CuSiSbTe in R3m was studied in r2SCAN+rVV10, where its G equals 27 GPa and its Young's modulus (Y) equals 70 GPa.
Within r2SCAN, the (110) surface of RbAg3Te2 in C2/m is found to have a surface energy of 0.29 J/m^2.
The (100) surface of CeN in Fm-3m was studied in r2SCAN, where its E$_{vac}$ − E$_F$ equals 1.48 eV.
Within r2SCAN, Pb$_3$GeO$_5$ in P2$_1$, monoclinic is found to have an electronic part of the relative permittivity at the r²SCAN level of 5.24.
NiHoGe$_3$(111) surface in Cmmm, orthorhombic (without spin polarization) was studied in r2SCAN, where its surface energy equals 1.20 J/m^2.
Within r2SCAN+U, K2NiF4-type Ca$_2$SiO$_4$(001) surface is found to have an ionization potential (IP) of 4.07 eV.
Sc$_{17}$Cu$_{18}$BiO$_{36}$(10$\bar{1}$0) surface in P$\bar{3}$m1, trigonal was studied in r2SCAN, where its surface energy equals 0.80 J/m^2.
Within r2SCAN, SnZrBa$_2$O$_6$(211) surface in Fm$\bar{3}$m, cubic is found to have a surface energy of 1.46 J/m^2.
MgZnO2 in I-42d was studied in r2SCAN, where its electronic part of the relative permittivity at the r²SCAN level equals 3.42.
A neutral Cu vacancy in CuHg2GaTe4 in I-42m was studied in r2SCAN+rVV10, where its M$_{tot}$(with vacancy) − M$_{tot}$(pristine) equals 0.00 Bohr magnetons.
Within r2SCAN+rVV10, Al$_2$ZnTe$_4$(103) surface in I$\bar{4}$2m, tetragonal is found to have a surface energy of 0.49 J/m^2.
Within r2SCAN, a neutral N monovacancy in Ti$_4$GaN$_3$ in P6$_3$/mmc, hexagonal (N-rich regime) is found to have an energy of formation of 3.44 eV.
BiAsSe$_3$ in Pnma, orthorhombic was studied in HSE06, where its calculated electronic band gap equals 1.46 eV.
Within r2SCAN, against HSE06's band edges, a Be interstitial defect in ordered Sc$_{0.25}$Al$_{0.75}$N in Cm, monoclinic is found to have an E$_C$ − E$_D$ of 0.61 eV, an acceptor ionization energy of 4.78 eV and an energy separation between the deepest defect level and the nearest band edge of 1.45 eV.
ordered LaSe$_{1.75}$S$_{0.25}$ in P1, triclinic was studied in r2SCAN+rVV10, where its G equals 39 GPa and its Young's modulus (Y) equals 98 GPa.
Sb$_3$AsTe$_6$ in Cm, monoclinic was studied in r2SCAN+D4, where its density ρ equals 6.25 g/cm3 and its energy above the convex hull of competing phases equals 8 meV per atom.
hcp Sc(0001) surface was studied in r2SCAN, where its surface energy equals 1.38 J/m^2.
Within r2SCAN+rVV10, La2Si2O7 in C2/m is found to have an average volume per atom of 14.6 Å^3/atom. When La2Si2O7 (P-1) is measured, the volume is 13.17 Å³/atom (diffraction).
Within r2SCAN, wolframite-type ScNbO4 in P2/c is found to have a self-trapped hole level depth of 1.66 eV and an energy gain upon hole self-trapping of 0.57 eV.
Cu2CdIn2Se5 in Cm was studied in r2SCAN, where its total magnetic moment per atom equals 0.00 μB per atom.
Ti2Ta2C3 in C2/m was studied in r2SCAN, where its density ρ equals 9.73 g/cm3, its energy above the convex hull of competing phases equals 21 meV per atom, its cohesive energy (E$_{coh}$) equals 7.75 eV per atom and its N(E$_F$) equals 0.29 per eV per atom.
HfAs$_2$ in P4/nmm, tetragonal was studied in r2SCAN, where its formation enthalpy equals -0.82 eV per atom.
Within r2SCAN+rVV10, ordered Mg$_{0.2}$Hg$_{0.8}$Te in I$\bar{4}$m2, tetragonal is found to have a formation enthalpy of -0.33 eV per atom.
Within r2SCAN, Ta$_3$Sr$_4$O$_{10}$(001) surface in I4/mmm, tetragonal (remark: on (001), next to O and Sr) is found to have an energy barrier for dissociating gaseous H$_2$ on the surface (r²SCAN) of 0.275 eV, a r2SCAN energy of H$_2$ fragments coadsorbed on neighboring sites of 0.23 eV and a r2SCAN transition-state energy for H$_2$ dissociation of 0.28 eV.